Formula; Symmetry; System; Method; Remark; Calculated widest gap in the density of states around EF [eV]; Calculated E_gap (HOMO-LUMO) [eV]; measured
MgO₃Zn₂; I4/mmm; aluminum dopant on a zinc site, x_Al = 10%; PBEsol; -; 1.426; 0.000; MgO3Zn2 (alloy, P63mc): band gap 3.99 eV (film, optical transmission)
Cd₂Hg₅Te₇; I4̄m2; zinc dopant on a mercury site (site 1 of 3), sublattice concentration 1/10; HSE06; -; 0.411; 0.411; -
celestine (strontium sulfate); Pnma; selenium dopant on a sulfur site, x_Se = 12.5%; PBEsol; -; 4.745; 4.745; -
β-NOTa; P2₁/c; lutetium dopant on a tantalum site, x_Lu = 12.5%; HSE06; doubtful: the cell isn't fully relaxed; 2.689; 2.689; undoped NOTa (P21/c): band gap 2.4 eV (powder, metal-loaded photocatalyst)
Ca₂Li₄MgN₆Si₂; C2/m; -; DD-r2SCANH; -; 5.464; 5.464; -
Mg3N2; Ia-3; Mn substituting for Mg, 1 in 24; LDA; -; 0.508; 0.508; undoped Mg3N2 (anti-bixbyite, Ia-3): band gap 2.8 eV
AlAs₂In₂P; P1; neutral indium-site vacancy (site 4 of 4), 24-atom supercell; r2SCAN; -; 1.042; 0.000; -
CaZrF₆ (calcium hexafluorozirconate); Cmme; neutral calcium-site vacancy, 32-atom supercell; GW (G0W0 from r2SCAN); -; 5.302; 4.471; -